DFT results

## Cu2S [P43212]
r2SCAN meta-GGA results
highest phonon frequency: 326 cm-1
highest longitudinal phonon frequency at gamma: 326 cm-1
mean phonon frequency: 169 cm-1
Debye temperature of the mean phonon frequency: 324 K
widest phonon gap: 25 cm-1
zero point energy: 31.4 meV/atom
lab value: Cu2S (α, orthorhombic): Debye temperature 300 K

## Ca3P3N7 [P2/c], holes
r²SCAN + spin-orbit coupling results
Seebeck coefficient at 600 K (doping 1e+18 per cm³): 723 μV/K
Seebeck coefficient at 600 K (doping 1e+19 per cm³): 525 μV/K
Seebeck coefficient at 600 K (doping 1e+20 per cm³): 327 μV/K
Seebeck coefficient at 600 K (doping 1e+21 per cm³): 134 μV/K

## rhombohedral Ag2HfTeO6 [R3], conduction-band electrons
HSE06 + spin-orbit coupling results
Seebeck coefficient at 300 K (doping 1e+18 per cm³): -369 μV/K
Seebeck coefficient at 300 K (doping 1e+19 per cm³): -182 μV/K
Seebeck coefficient at 300 K (doping 1e+20 per cm³): -54 μV/K

## monoclinic MgZn2TeO6 [C2/c]
r2SCAN meta-GGA results
highest phonon frequency: 766 cm-1
highest longitudinal phonon frequency at gamma: 766 cm-1
mean phonon frequency: 373 cm-1
Debye temperature of the mean phonon frequency: 715 K
widest phonon gap: 24 cm-1
zero point energy: 69.4 meV/atom

## tetragonal ordered Sn0.5Ge0.5Se2 [P-42c], T/K = 600
r²SCAN+rVV10 results
cubic forces at classical thermal displacements percent of harmonic: 25
four phonon percent of heat carrying phonons scattering: 22
tunnelling percent of conductivity: 20

## orthorhombic Cr2S2IBr [Pmm2], T/K = 300
r²SCAN+rVV10 results
lattice thermal conductivity within one 100 nm grain (a): 8.8 W/(m K)
lattice thermal conductivity within one 100 nm grain (b): 6.1 W/(m K)
lattice thermal conductivity within one 100 nm grain (c): 0.45 W/(m K)

## monoclinic BiSb3Se6 [P21/m]
r²SCAN+rVV10 results
volume: 28.4 Å³ per atom

## tetragonal BaWO4
r2SCAN meta-GGA results
mean static permittivity: 8.6
mean polar phonon: 39 meV
mean phonon: 42 meV
lab value: static permittivity 8.4 (powder, microwave permittivity measurement)

## LaAlGe [I41md]
HSE06 + spin-orbit coupling results
undoped conductivity over relaxation time (300 K): 35 ×10¹⁸ per Ω m s
undoped conductivity over relaxation time (600 K): 48 ×10¹⁸ per Ω m s
undoped conductivity over relaxation time (900 K): 66 ×10¹⁸ per Ω m s

## monoclinic AgGaP2S6 [C2]
r²SCAN+rVV10 and r²SCAN results
largest shear thickness coupling k2: 0.1 %
largest clamped film e31f: 0.12 C/m²
largest harvesting figure: 0.09 GPa

## LaBiO3 [R-3]
r2SCAN meta-GGA results
static dielectric constant: 26.1

## monoclinic C10H14CuIS2 [C2/m], conduction-band electrons
HSE06 + spin-orbit coupling results
Seebeck coefficient at 300 K (doping 1e+18 per cm³): -637 μV/K
Seebeck coefficient at 300 K (doping 1e+19 per cm³): -439 μV/K
Seebeck coefficient at 300 K (doping 1e+20 per cm³): -244 μV/K
Seebeck coefficient at 300 K (doping 1e+21 per cm³): -72 μV/K

## monoclinic CaTiSi2O7 [C2]
r2SCAN meta-GGA results
static dielectric constant: 16.4

## monoclinic Ca2Co(BO3)2 [C2/m]
r²SCAN+U results
isochoric specific heat at 298 K: 0.724 J/(g K)

## Li2CuO2 [Immm], at 600 K
r2SCAN meta-GGA results
median speed (heat carriers along the worst direction): 2.6 km/s
median lifetime (heat carriers along the worst direction): 3.9 ps

## Ga4GeSb2Te [I-42m]
r²SCAN + spin-orbit coupling results
remark: The undoped crystal's own electrons and holes change the coefficient by 10 μV/K or more up to 10¹⁸ per cm³ at 600 K and up to 10¹⁹ at 900 K, and the second set's often at heavier doping and lower temperature too. Those values, of which some even have their sign reversed, hang on the gap, and on giving electrons and holes the same relaxation time. r2SCAN usually makes a gap too narrow. HSE06 gives these bands a gap of 0.74 eV
undoped carriers of each sign (300 K): 1.7e+15 per cm³
undoped carriers of each sign (600 K): 3e+17 per cm³
undoped carriers of each sign (900 K): 2.4e+18 per cm³